Calculated properties

Experiment gives MoWSe2S2 (alloy, P63/mmc) an optical gap of 1.74 eV (nanostructure, UV-Vis absorbance). Calculations on MoWSe2S2 in P-6m2 with HSE06+D3 yield a calculated band gap of 0.88 eV.

With r2SCAN+U, we obtain for V2CrFe2LiO8 in Cm a calculated band gap of 1.08 eV.